DFT results

compound & space group & system & experiment & method & remark & result \\
\hline
TiSTe & P-3m1 & -3% biaxial strain in the (0001) plane & - & TM & - & near-Fermi-level density of states (DOS, window half-width ≈ 0.2 eV) 0.487 states/eV per atom \\
NaSrSeCl & R3m & - & - & PBEsol & - & single-crystal elastic constant C33 28.61 GPa; single-crystal elastic constant C44 7.98 GPa; Poisson's ratio ν$_{H}$ in the Hill approximation 0.300; longitudinal wave velocity of the polycrystalline aggregate 3.364 km s⁻¹; transverse wave speed c$_{T}$ in a polycrystalline solid 1.799 km s⁻¹; elastic Debye temperature θ$_{D}$ 198.3 K \\
orthorhombic PbGeSnSSe$_{2}$ & Amm2 & - & - & HLE17 & - & m$_{e}$* 0.51 m₀ \\
cubic Sr$_{2}$RuH$_{6}$ & Fm$\bar{3}$m & - & volume = 12.19 Å³/atom (diffraction) & LDA & - & atomic volume 11 A^3/atom \\
tetragonal LaAg$_{2}$HgSi & I4mm & - & - & r²SCAN & - & near-Fermi-level density of states (DOS, window half-width ≈ 0.2 eV) 0.403 states/eV per atom \\
WV3N4 & P3m1 & - & - & HSE06 & - & bulk modulus 285 GPa \\
orthorhombic BaZrAu$_{2}$Ga$_{2}$ & Amm2 & - & - & r2SCAN+SOC & - & calculated energy band gap 0.0 eV \\
monoclinic Ag$_{2}$NaInBr$_{4}$ & P2/m & - & - & PBEsol & - & G$_{H}$ 6.90 GPa; Hill-averaged Young's modulus 19.34 GPa; Poisson's ratio ν$_{H}$ in the Hill approximation 0.402; longitudinal wave velocity of the polycrystalline aggregate 2.820 km s⁻¹; transverse wave speed c$_{T}$ in a polycrystalline solid 1.140 km s⁻¹ \\
trigonal SrSbBiO$_{6}$ & P312 & - & - & PBEsol & - & lowest zone-center optical phonon frequency (negative if imaginary) 106.5 cm-1; average high-frequency dielectric constant 4.007; static refractive index n(0) averaged over directions 2.002; birefringence (n$_{e}$ − n$_{o}$) -0.286 \\
orthorhombic LaCd & Cmcm & - & - & PBEsol & - & lowest zone-center optical phonon frequency (negative if imaginary) 61.27 cm-1 \\
TiNb5Fe4Pd2 & I4/mmm & - & - & MS2 & - & near-Fermi-level density of states (DOS, window half-width ≈ 0.4 eV) 0.663 states/eV per atom \\
DyRu2P2 & I4/mmm & - & - & r²SCAN & - & atomic volume 16 A^3/atom \\
triclinic Pb$_{2}$HgSeTe$_{2}$ & P1 & - & - & r²SCAN & - & atomic volume 33 A^3/atom \\
monoclinic Fr$_{2}$Rb$_{2}$Cu$_{3}$AgTe$_{4}$ & Cm & - & - & r2SCAN+rVV10 & - & calculated energy band gap 0.7 eV \\
triclinic HgI$_{2}$Cl & P1 & - & - & r²SCAN & doubtful & hole effective mass (harmonic mean over directions) 2.199 m₀ \\
2H-MoTe2 & P63/mmc & -1.5% uniaxial strain along [1-100] & unstrained MoTe2 (P63/mmc): smallest direct gap = 1.06 eV (spectroscopic ellipsometry) & r2SCAN+rVV10 & - & calculated smallest direct gap 1.127 eV \\